Cs$_{2}$ZnSnTe$_{4}$ in I-42m, no. 121
functional: r2SCAN
formation energy: -0.80 eV/atom

Lu$_{7}$Ru$_{2}$Te$_{2}$ in Imm2, no. 44
functional: PBE
formation energy: -0.67 eV/atom

ZrGe$_{2}$ in Cmcm, no. 63
functional: PBE
shear modulus: 72.4 GPa
Young's modulus: 178 GPa

As2O3 in P212121
functional: r²SCAN+D4
magnetic moment: 0.00 μB/atom

CaPt$_{2}$ in P6$_{3}$/mmc, no. 194
functional: r2SCAN
magnetic moment: 0.00 μB/atom

RbCo$_{4}$O$_{8}$ in I4/m, no. 87
functional: r2SCAN
remark: the magnetic order is undecided
largest atomic moment: 0.51 μB
magnetisation: 0.00 T
size of the spin polarisation at Fermi level: 0.0 %
lead of parallel spins over the best other order: -2 meV per magnetic atom

Yb$_{6}$Ni$_{3}$Al$_{7}$O$_{24}$ in I-43d, no. 220
functional: r2SCAN
remark: the magnetic order is undecided
largest atomic moment: 1.83 μB
magnetisation: 0.14 T
lead of parallel spins over the best other order: -17 meV per magnetic atom

LiYSe2 in R-3m
functional: an optimally tuned hybrid (PBE-based)
tuned share of exact exchange at short range: 36.3 %
spread of the Wannier function that it's tuned on: 2.50 Å²

Cs$_{2}$Li$_{2}$HfTe$_{4}$ in C222, no. 21
functional: HSE06
calculated least direct gap: 2.73 eV

Rb$_{2}$Fe$_{4}$O$_{9}$ in R-3m, no. 166
functional: r2SCAN
formation energy: -1.41 eV/atom

TlIrSe$_{2}$ in R-3m, no. 166
functional: HSE06
calculated band gap: 0.00 eV

α-NaMnO2 in C2/m
functional: PBE+U
calculated least direct gap: 2.06 eV

P$_{4}$O$_{8}$ in C2/c, no. 15
functional: PBE+D3
density: 2.49 g/cm³
measured: P4O8 (orthorhombic): density = 2.539 g/cm³ (293 K)

Tl$_{2}$PbCdTe$_{4}$ in I222, no. 23
functional: HSE06
calculated least direct gap: 0.49 eV

HfF$_{4}$ in I4/mmm, no. 139
functional: r²SCAN+rVV10
volume: 12.9 Å³/atom
measured: HfF4 (C2/c): volume = 11.89 Å³/atom (diffraction)

Ac$_{2}$NiTcO$_{6}$ in P4/mmm, no. 123, double counting: following, kelvin: 600
functional: PBEsol+DMFT at 600 K with no U on the anions, paramagnetic
paramagnet's gap by DMFT: 0.0 eV
paramagnet's largest lasting local moment along one axis by DMFT: 1.8 μB
largest instantaneous local moment along one axis by DMFT: 2.27 μB